Crystal & Space group & Case & Functional & Remark & Calculated energy band gap [eV] & measured \\
\hline
Ba1 La1 N1 O1 & No. 160 & -0.8% (0001) biaxial strain & HSE & - & 1.88 & - \\
MnAg5 & Amm2 & - & r²SCAN & not the ground state & 0.00 & - \\
molybdenum cobalt silicide (MoCo$_{3}$Si$_{5}$) & No. 156 & at the lattice parameters of MoPt$_{3}$Si$_{5}$ & HSE & - & 0.00 & - \\
Mo-Ni compound Mo$_{8}$Ni & No. 139 & at the lattice parameters of V$_{8}$Ni & HSE & - & 0.00 & - \\
U-Co-Ni-In compound UCo$_{2}$Ni$_{2}$In & No. 44 & - & HSE & - & 0.00 & - \\
Ag-Cu compound AgCu$_{2}$ & No. 63 & +3% [100]/[010] shear strain & r²SCAN & - & 0.00 & - \\
lithium silver tantalum selenide (LiAg$_{2}$TaSe$_{4}$) & No. 111 & - & r2SCANh & - & 2.25 & - \\
C$_{4}$HN$_{5}$ & No. 14 & at 4 gigapascals & DFT-LDA & - & 3.64 & - \\
Mn-Pt-Cu compound MnPtCu$_{2}$ & No. 123 & at 10 gigapascals & GGA-PBEsol & - & 0.00 & - \\
HfWV2C4 & C2/m & - & HSE & - & 0.00 & - \\
BaSrAl4S8 & C222 & +2% biaxial strain in the (100) plane, other dimensions held & HSE & - & 4.87 & - \\
ZnTiO3 & R-3 & - & r²SCAN & - & 2.65 & ZnTiO3 (r-ZnTiO3, R-3): optical gap = 3.28 eV (assigned to this phase in a multiphase sol-gel powder, DR UV-vis) \\
lithium rhodium sulfide (LiRhS$_{2}$) & No. 166 & - & GW (G₀W₀@r2SCAN) & - & 1.65 & - \\
211 MAX phase Ti$_{2}$AlC & - & +2% strain applied along the [0001] axis & DFT-LDA & - & 0.00 & unstrained Ti2AlC (MAX phase, P63/mmc): band gap = 0 eV (a metal, no gap) \\
MgGeP$_{2}$ (magnesium germanium diphosphide) & No. 38 & - & HSE & - & 0.00 & MgGeP2 (sphalerite, F-43m): band gap = 2.0 eV \\
Pd-Ni-Cu-Sn compound PdNiCuSn & No. 47 & +2.4% [001]/[010] shear strain & HSE & - & 0.00 & - \\
molybdenum chromium nitride (Mo$_{3}$CrN$_{4}$) & No. 166 & - & DFT-LDA & - & 0.00 & - \\
ordered SnS$_{0.4}$Te$_{0.6}$ & No. 166 & at the lattice parameters of Pb$_{5}$S$_{2}$Te$_{3}$ & HSE & - & 0.26 & - \\
Na2CO3 & P63/mmc & -1% biaxial strain in the (0001) plane & GW (G₀W₀@PBE) & - & 5.94 & - \\
alpha-SnSe & Pnma & - & HSEsol & - & 0.91 & band gap = 0.9 eV (orthorhombic GeS type) \\
As1 K2 P1 Pb2 & No. 160 & - & evGW0@r2SCAN & - & 0.43 & - \\
scandium hafnium arsenide (ScHf$_{2}$As) & No. 63 & - & HSE & - & 0.00 & - \\
Ga5NPAs3 & P1 & P1 order with 45% unlike pairs & PBEsol+D3(BJ) & - & 0.00 & - \\
As2 Sc3 Se1 & No. 164 & - & MS1 & - & 0.00 & - \\